Simulation summary

[GGA-PBE] AuGaSTe [Aem2]: cell volume per atom = 27 A^3/atom
[r²SCAN] NiCu2 [I4/mmm], +1.6% biaxial strain in the (001) plane (remark: doubtful): average DOS within approximately ±0.2 eV of the Fermi level = 0.587 states/eV per atom
[MACE-MPA-0 (machine-learned potential)] wurtzite AlP [P63mc], +1% biaxial strain in the (0001) plane: lowest ω_opt(Γ) (< 0 if imaginary) = 109.6 cm⁻¹
[GW (G0W0@PBE)] rock-salt ZnO, -2% equibiaxial strain in (110): calculated direct band gap = 2.965 eV [measured: unstrained ZnO (wurtzite, P63mc): band gap 3.37 eV]
[PET-OMat-S (machine-learned potential)] trigonal Co2 Mo3 Ru1 Si3 [#156] (remark: without LO-TO splitting): highest Γ-point phonon frequency = 323 cm⁻¹
[GGA-PBEsol] rhombohedral Na1 Nb1 O3 [#160], -0.8% [0001] uniaxial strain: cell volume per atom = 12 A^3/atom [measured: unstrained Na1 Nb1 O3 (Pbcm): volume 11.89 Å³/atom (diffraction)]
[GGA-PBEsol] CoNiSi4 [R-3m], -1.5% uniaxial strain along [0001] (remark: doubtful): avg. transverse strain εT = 0.399 %
[SevenNet-0 (machine-learned potential)] tetragonal Al1 Cd1 Ga1 Se4 [#82]: lowest ω_opt(Γ) (< 0 if imaginary) = 58.21 cm⁻¹
[PBE+SOC] trigonal Ba1 Si2 [#164], at the lattice parameters of CaSi2: average DOS within approximately ±0.2 eV of the Fermi level = 0.381 states/eV per atom
[rVV10] monoclinic Cl1 Fe1 O1 [#13], -1.5% [100] uniaxial strain: magnetization M = 0.0 μB per atom
[GGA-PBEsol] trigonal Hf2 O6 Sn1 [#164], external pressure of 2.5 GPa: calculated direct band gap = 3.110 eV
[HSE06@PBE] orthorhombic Mg3 O4 Sn1 [#65], at the lattice parameters of Mg3ZnO4: calculated direct band gap = 1.503 eV
[MACE-MPA-0 (machine-learned potential)] Mo2Ta2CN3 [P3m1]: second-order elastic constant C44 = 95.69 GPa
[GGA-PBEsol] tetragonal Ca1 Hf2 O6 Zn1 [#123] (remark: doubtful): formation energy = -2.7 eV atom⁻¹
[PET-OMat-S (machine-learned potential)] olivine-type LiMnAsO4, under uniaxial strain of +1% in the [001] direction, other dimensions fixed (remark: not the ground state): strain energy = 0.563 meV atom⁻¹, uniaxial stress (tension positive) = 1.490 GPa
[PW91] tetragonal Co9 Nb1 Ta1 Ti1 [#99], +1% equibiaxial strain in (001): average DOS within approximately ±0.4 eV of the Fermi level = 1.227 states/eV per atom, strain energy = 2.517 meV atom⁻¹, mean in-plane stress σ∥ (positive = tensile) = 3.326 GPa
[GGA-PBEsol] L12 Au3Ag: density = 17.21 g/cc, ⟨dNN⟩ = 2.878 Å, lattice parameter a = 4.070 Å, mean distance d_avg of the 12 nearest atoms from the Ag site = 2.878 Å
[SevenNet-l3i5 (machine-learned potential)] monoclinic Hf1 O4 Zr1 [#7]: formation energy = -3.4 eV atom⁻¹
[GGA-PBEsol] hexagonal La1 Pb2 Ru3 [#191], external pressure of 3 GPa: lattice parameter a = 5.755 Å, c lattice constant = 4.209 Å, density = 11.78 g/cc, ⟨dNN⟩ = 2.788 Å
[PBEsol0] příbramite (CuSbSe2) [Pnma], -1.2% biaxial strain in the (010) plane: calculated direct band gap = 1.977 eV
[GGA-PBE] ferroelectric orthorhombic HfO2, under uniaxial strain of +3% in the [100] direction, other dimensions fixed: calculated Eg = 4.5 eV [measured: unstrained HfO2 (phase not stated): band gap 5.8 eV (approximate value)]
[GGA-PBE] monoclinic Ge1 Li2 Pb1 S4 [#12]: mean distance d_avg of the 6 nearest atoms from the Li site = 2.696 Å
[LDA] Te2 Ti1, two-dimensional structure, in-plane strain: +2.4%, biaxial: calculated Eg = 0.0 eV
[PET-OMat-S (machine-learned potential)] trigonal As1 Ga1 In2 Sb2 [#156], +2% [1-100] uniaxial strain: lowest ω_opt(Γ) (< 0 if imaginary) = 31.79 cm⁻¹